- Mo₂N in #166, (112̄0) face, slab thickness = 5.8 Å: DFT (PBE) average distance from each atom to its closest neighbor 2.013 angstrom, vertical distance between the film's topmost and bottommost nuclei 4.507 angstrom, shortest interatomic distance 1.949 angstrom
- LuAl3 in P63/mmc, (10-10) surface, 10.5 Å film: PET-OMat-S (machine-learned potential) surface energy per unit area 1.08 J/m²
- AlB₃P₂Sb₂ in #35, Vac_{Al}⁰, 32-atom cell, chemical potentials of the pure elements: DFT (PBEsol) formation enthalpy 0.29 eV
- La2Ti2SiO9 in C2/m, neutral Si-on-Ti antisite (site 1 of 2), 28-atom cell: DFT (PBEsol) mean outward NN displacement Δr around the defect -0.138 angstrom, displacement d_max of the most displaced host atom 0.230 angstrom
- WMoSTe₃ in #6: rev-vdW-DF2 volume 23.7 Å3/atom
- In₅GaP₂As₄ in #6: DFT (PBE) formation energy per atom -0.24 eV atom⁻¹
- ordered AlP₀.₇₅As₀.₂₅ in #8: DFT (PBEsol) static εr 10.8
- In₃ScAl₂N₆ in #157, Mg_{In}, sublattice concentration 1/9: AM05 (remark: doubtful: it includes the strain energy of another functional's geometry) ΔE_sub -0.10 eV
- ordered In₀.₅Ga₀.₅Sb in #8, Vac_{In}⁰ (10-fold site), supercell size: 32 atoms: DFT (PBEsol) density of electronic states g(E) within roughly 0.4 eV on either side of the Fermi level 0.425 states/eV per atom
- MgAg₃ in #44: DFT (PBE) volumetric mass density 7.971 g/cm^3, average distance from each atom to its closest neighbor 2.907 angstrom, unit-cell parameter a 3.068 angstrom, lattice parameter b 9.521 angstrom, lattice constant c 4.962 angstrom, mean nearest-neighbour (NN) distance of magnesium for a coordination number of 12 2.952 angstrom
- M'-YTaO₄ in #13, Y_{Ta}⁰, supercell size: 24 atoms: RPBE (remark: doubtful) total magnetization of the cell 2 μB
- zinc-blende CuCl in F-43m, S substituting for Cl, 1 in 16: PBEsol+D3(BJ) (remark: doubtful: it includes the strain energy of another functional's geometry) ΔE_sub 0.31 eV
- HfO2, (100) film, about 10 Å thick, with S for the outermost O: DFT (PBE) calculated Eg 1.52 eV
- GeSi₂C₂Sn in #156: MACE-MPA-0 (machine-learned potential) volume 15.8 Å3/atom
- 2H-WTe₂ in #194, ultrathin sheet, 2-layer stack: HSE06@PBE calculated Eg 1.34 eV [measured: WTe2 (6-layer polytype, Pmn21): band gap = 0.03 eV (film, doped, 2 layers, 10 K, ARPES)]
- WAs₂ in #12: DFT (PBE) formation energy per atom -0.06 eV atom⁻¹
- LiPt3CdZn3 in P-4m2, Au substituting for Li, 1 in 4: DFT (PBEsol) density of electronic states g(E) within roughly 0.4 eV on either side of the Fermi level 0.339 states/eV per atom
- Ir₂AlSi₂ in #164, Cu_{Ir}, with 25% copper: DFT (PBE) density of electronic states g(E) within roughly 0.4 eV on either side of the Fermi level 0.291 states/eV per atom
- MoVS₄ in #164: vdW-DF-C09 density of electronic states g(E) within roughly 0.4 eV on either side of the Fermi level 0.303 states/eV per atom, spin polarisation of the electronic states near the Fermi level -14.21 %, maximum local spin moment 0.653 μB
- Sc₂InN₃ in #164, Ge_{In}, biaxial ε∥ = +3% in (0001) ({111} in cubic indices), 1/4 substitution: DFT-LDA (remark: doubtful) total magnetization of the cell 0.328 μB, maximum local spin moment 0.052 μB
- HfSiO₄ in #113, (100) face, slab thickness = 4.5 Å: HSE06 hybrid DFT calculated Eg^dir 6.988 eV
- GaAs, (110) face, slab thickness = 18.4 Å: HSE06@PBE IP 5.25 eV [measured: ionisation energy = 5.5 eV (zinc blende, single crystal, (110) face, cleaved in UHV)]
- In₃GaAsP₃ in #6: DFT (PBEsol) volumetric mass density 4.894 g/cm^3, average distance from each atom to its closest neighbor 2.468 angstrom, unit-cell parameter a 7.130 angstrom, lattice parameter b 4.110 angstrom, lattice constant c 7.147 angstrom, ∠(a, c) of the conventional cell 109.5 deg
- Ba₂PCl in #166, O_{Cl}, with 14.3% oxygen: DFT (PBE) total magnetization of the cell 0.997 μB, maximum local spin moment 0.067 μB
- ordered Ti₀.₇₅Zr₀.₂₅O₂ in #111: HSE06 hybrid DFT calculated Eg 4.07 eV
- GeSi₂N₄ in #11, Al_{Si} (site 2 of 2), sublattice concentration 1/8: DFT (PBEsol) (remark: doubtful: the moment doesn't fit the electron count, so bands are partly filled on this k-mesh) total magnetization of the cell 0.667 μB, maximum local spin moment 0.151 μB
- MoTe₂ in #11: PBE+D3(BJ) volume 24.2 Å3/atom [measured: MoTe2 (P63/mmc): volume = 24.96 Å³/atom (diffraction)]
- ordered CdSe₀.₅Te₀.₅ in #156, (112̄0) face, slab thickness = 8.9 Å: PBE0@PBE calculated Eg^dir 2.866 eV
- Sc₂InGaO₆ in #146, Cd_{Ga}, sublattice concentration 1/4: r2SCAN meta-GGA unit-cell parameter a 5.342 angstrom, lattice constant c 14.32 angstrom, doped-site bond distance d_avg, averaged over the 6 nearest neighbours 2.245 angstrom, volume change per atom 2.405 %
- ordered Hf₀.₅Ti₀.₅S₃ in #6, ultrathin sheet, 2-layer stack: PBE+D3(BJ) calculated Eg^dir 0.335 eV
- B₄N₃P in #8: DFT (PBEsol) calculated Eg^dir 1.837 eV
- BAs in #156, ultrathin sheet, 3-layer stack: rev-vdW-DF2 E_vac − E_CBM 4.57 eV